Calculated properties

SnTl₂GeP₄ in Fmm2 / PBEsol / formation energy 0.17 eV/atom
Cr₅Cu in P4/mmm / r²SCAN+rVV10 / volume 11.4 Å³/atom
Ni3Cu2Zn3 in Immm, +1.5% biaxial strain in the (001) plane / PBEsol / density of states within about 0.2 eV of the Fermi level 0.398 states/eV per atom / energy relative to the unstrained cell 5.154 meV/atom / mean in-plane stress, positive in tension 4.711 GPa
HfSiGe₂O₈ in C2/m, C2/m order with 33% unlike pairs / r2SCAN / formation energy -2.52 eV/atom
C₆H₄F₈N₂O₆ in P1̄, -1.5% uniaxial strain along [100], other dimensions held / HSE06+D3 / calculated smallest direct gap 6.364 eV
Ta2Nb3Hg in Cmmm / MACE-MPA-0 (machine-learned potential) / bulk modulus 178 GPa
XeF₄ in I4/m / r²SCAN+D3(BJ) / volume 15.6 Å³/atom
Sn₂Se₃Te in P6̄m2 / HSE06 / density of states within about 0.4 eV of the Fermi level 0.358 states/eV per atom
MnAu₅ in Pmmn, +2.4% biaxial strain in the (100) plane / PBEsol / volume 16.7 Å³/atom
TlGaSSe in P3m1, +2.25% uniaxial strain along [1-100], other dimensions held / B1WC / calculated smallest direct gap 0.911 eV
Lu₂Co₂O₃Se₂ in I4/mmm / PET-OMat-S (machine-learned potential) (remark: not the ground state) / lowest optical phonon at the zone centre (negative if imaginary) 16.88 cm⁻¹
PbCdSn₄S₆ in P2/m, at 6 GPa / optPBE-vdW / calculated band gap 0.00 eV
RhCu₂Al₄ in Cmmm, +1% biaxial strain in the (001) plane / PET-OMat-S (machine-learned potential) / energy relative to the unstrained cell 2.180 meV/atom / mean in-plane stress, positive in tension 2.363 GPa
ZrTaMo₄ in Cmmm, +3.6% shear strain between [010] and [001] / PBEsol / density of states within about 0.2 eV of the Fermi level 0.546 states/eV per atom / energy relative to the unstrained cell 5.440 meV/atom / shear stress 3.043 GPa
trigonal Se in P3221 / r²SCAN+D3(BJ) / elastic constant C33 89.46 GPa / elastic constant C44 21.81 GPa / Poisson's ratio (Hill average) 0.262; vs experiment: C33 74.1 GPa, C44 14.9 GPa (hexagonal, single crystal, 300 K), Poisson's ratio 0.27 (from measured elastic constants, ultrasonic)
Mn₄CoAl₅ in P4/mmm, +1% biaxial strain in the (001) plane / WC / calculated band gap 0.00 eV